First-principles data

compound, space group, system, functional, remark, result, expt.
LiYO2, P4/nmm, -, TPSS, -, median energy of optical transitions 8.839 eV, -
CoRuBa₂O₆, "C2/m, No. 12", in the Sr₂RuCoO₆ lattice, DFT (r2SCAN), -, total magnetic moment per atom 0.7 Bohr magnetons per atom, -
ZnCu₂SiS₃Te, "Amm2, No. 38", "42% unlike-species pairs, Cm ordering", GW (G0W0@PBEsol), -, computed bandgap 1.4 eV, -
In₂Pd₂AgNi, "P3m1, No. 156", -1% (11-20) biaxial strain, PET-MAD-S 1.6 (machine-learned potential), -, cell volume per atom 16 Å3/atom, -
La4PtSeS2, Imma, Imma order with 46% unlike pairs, DFT (r2SCAN), -, cell volume per atom 27 Å3/atom, -
Ti₂BaO₅, "C2/m, No. 12", P = 4 GPa, MACE-MPA-0 (machine-learned potential), -, cell volume per atom 13 Å3/atom, Ti2BaO5 (C2/m) at ambient pressure: volume = 12.68 Å³/atom (diffraction)
CuInO, "R-3m, No. 166", -, DFT-PBEsol, -, cell volume per atom 16 Å3/atom, -
As₂S₃O₂, "C2/c, No. 15", -, rev-vdW-DF2, -, cell volume per atom 19 Å3/atom, -
Cu₂YGeP, "I4mm, No. 107", -, MACE-MPA-0 (machine-learned potential), -, ΔE_f -0.6 eV per atom, -
TiLiSe₂, "R-3m, No. 166", in the LiCrSe₂ lattice, hybrid DFT (HSE06), -, maximum local spin moment 0.887 Bohr magnetons, -
low cristobalite (SiO₂), -, "[001], [110] shear strain component = +1.5%", hybrid DFT (HSE06), -, computed bandgap 7.4 eV, "unstrained SiO2 (quartz, P3121): band gap = 9.0 eV (approximate)"
ZnBa₂P₂, "Cmc2₁, No. 36", -, PET-OMAD-S (machine-learned potential), -, cell volume per atom 29 Å3/atom, -
BiZnMgSbN₄, "Pc, No. 7", -, DFT (r2SCAN), -, absorption edge at α = 10 μm⁻¹ 1.936 eV; spectral reflectance at 589 nm 36.69 %; refractive index at 589 nm 3.718; imaginary refractive index (589 nm) 1.111; refractive index at 193 nm 2.132; imaginary refractive index (193 nm) 1.380, -
C₄H₄O₂, "P2₁, No. 4", -, r²SCAN+D3(BJ), doubtful, harmonic mean of the directional hole effective masses 2.991 m_e, -
SnCdO₃, "R3c, No. 161", "100% unlike-species pairs, R3 ordering", HISS, -, computed bandgap 3.5 eV, SnCdO3 (Pnma): optical gap = 3.0 eV (at an unstated temperature)
Zn7Se5Te2, R3m, -, Stillinger-Weber (force field), -, bulk elastic modulus 77 GPa, -
Cu₄Au₄Ge, "I4/mmm, No. 139", -, DFT (r2SCAN), -, average DOS within approximately ±0.2 eV of the Fermi level 0.287 states/eV per atom, -
SrLi₂GeSe₄, "I-42m, No. 121", -, SCAN, -, cell volume per atom 24 Å3/atom, -
VMgO₃, "Cmcm, No. 63", -2% (010) biaxial strain, DFT-PBEsol, -, total magnetic moment per atom 0.2 Bohr magnetons per atom, -
Gd₃Si₇, "Cmmm, No. 65", -, hybrid DFT (HSE06), -, computed bandgap 0.0 eV, -
In₂BiLaO₆, "P-6m2, No. 187", -, SevenNet-l3i5 (machine-learned potential), -, lowest Γ-point phonon frequency excluding acoustic modes (imaginary reported as negative) 29.43 1/cm, -
Ga₂InAlCu₂Ag₂Se₄Te₄, "C2, No. 5", +2% (100) biaxial strain, DFT-PBEsol, -, computed E_g^dir 0.154 eV, -
In₂TeSe, "P-6m2, No. 187", -, rev-vdW-DF2, -, cell volume per atom 33 Å3/atom, -
ZnAsP, "C2, No. 5", in the HgAsP lattice, hybrid DFT (HSE06), -, computed bandgap 0.0 eV, -